- PbS (P63mc), (10-10) surface, 14.2 Å film: r²SCAN calculated Eg^dir 0.881 eV [measured: bulk PbS (rocksalt, Fm-3m): smallest direct gap 0.41 eV (300 K, direct)]
- Ga2AlSbAs2 (Imm2): HSE06@PBE calculated Eg^dir 1.117 eV
- orthorhombic RuS2 (ruthenium disulfide) (Pnnm, No. 58): HSE calculated Eg^dir 2.192 eV [measured: RuS2 (Pa-3): smallest direct gap 1.85 eV]
- rhombohedral KBrF6 (potassium hexafluorobromate) (R-3, No. 148), (11-20) surface plane, slab thickness = 7.6 Å: HSE06@PBE calculated Eg^dir 5.239 eV
- trigonal HgCd2S2Se (P3m1, No. 156): HSE06@PBE calculated Eg^dir 0.959 eV
- orthorhombic Zn3Cd2Se4Te(100) (Imm2, No. 44), slab thickness = 8.5 Å: LAK calculated Eg^dir 1.988 eV
- rhombohedral WSSe (R3m, No. 160), atomically thin sheet, 1L: HSE06@PBE calculated Eg^dir 2.354 eV [measured: WSSe (alloy, P63/mmc): optical gap 1.77 eV (1 layer, micro-photoluminescence peak)]
- monoclinic OsSbSe(010) (P2_1/c, No. 14), slab thickness = 12.6 Å: PBE0@PBE calculated Eg^dir 1.434 eV